DFT results

compound	symmetry	system	theory	remark	largest local spin magnetic moment μ_spin [μ_B]	experimental value
Li₃IrO₄ (lithium iridium oxide)	P1̄	-	AM05	-	0.972	-
SrMn2Sb2	P-3m1	-	r2SCAN	-	4.381	-
Ga4P3Sb	I-42m	neutral Sb vacancy, 32-atom cell	MS0	-	0.074	-
Mn₂HfWO₈ (manganese hafnium tungsten oxide)	Cmmm	(010) surface plane, 3.5 Å slab	r²SCAN+rVV10	not the ground state	3.426	-
VBiO₃ (vanadium bismuth oxide)	Pnma	(100) surface plane, 5.6 Å slab	r2SCAN	-	1.177	-
rubidium nickel tribromide (RbNiBr₃)	P6₃/mmc	-	HISS	not the ground state	1.687	-
Ni₅O₈ (nickel oxide)	C2/m	(100) surface plane, 9.0 Å slab	r2SCAN	not the ground state	1.566	-
CsRbPuO₂Br₄	Cm	-	HSE06	-	2.327	-
Fe-Co-Pd compound FeCo₆Pd	P3m1	(112̄0) surface plane, 5.0 Å slab	HSE06	-	3.247	-
Cs₂LiCrBr₆ (cesium lithium chromium bromide)	P3̄m1	(101̄0) surface plane, 19.3 Å slab	PBEsol	-	2.741	-
1T-Li₂NiO₂	-	-	LDA (VWN)	-	1.510	-
RbFeS2O8	P-3	neutral Fe interstitial, 36-atom cell	r2SCAN	not the ground state; doubtful: the run may have ended in a false, metastable or unconverged electronic or spin state	3.772	-
vanadium dioxide (VO₂)	-	thin film exposing the (110) face, ~13 Å thick	HSE06	-	1.157	-
orthorhombic yttrium nickelate	-	-	HSE06	-	1.159	YNiO3 (monoclinic distorted perovskite, insulating state, P21/c): ordered moment 0.7 μB (powder, for Ni)
Zr₃GeO₈	I4̄2m	point defect Re_Zr (4-fold site), Re doping level: 16.7%	PBEsol	doubtful: differences from other cells or methods may come from unequal k-meshes, smearings or other settings	1.545	-
Y₂CoMnO₆ (yttrium cobalt manganese oxide)	P2₁/c	(010) surface plane, 11.1 Å slab	r2SCAN	-	2.733	-
PbCuF₄ (lead copper fluoride)	C2/m	(100) surface plane, 11.7 Å slab	PBEsol	-	0.685	-
CrSiTe3	R-3	-	LDA	-	2.843	ordered moment 2.8 μB (rhombohedral van der Waals layered, single crystal, for Cr, 2 K, isothermal magnetization)
Cs₂IrPdO₆ (cesium iridium palladium oxide)	P3̄m1	-	HLE17	not the ground state	1.416	-
Co-Ni-Cu-Al compound Co₂NiCu₃Al₆	Cm	-	PBEsol	doubtful	0.158	-
chromium(III) oxychloride (CrOCl)	Pmmn	nanosheet, 1-layer-thick film	r²SCAN+rVV10	-	2.910	-
PtNi₃O₆ (platinum nickel oxide)	R3	-	PBEsol	-	1.258	-
MnFe₂F₈ (manganese iron fluoride)	I4̄2m	(101) surface plane, 13.0 Å slab	r2SCAN	not the ground state	4.453	-
CuIrCl₆ (copper iridium chloride)	C2/m	-	HSEsol	-	0.642	-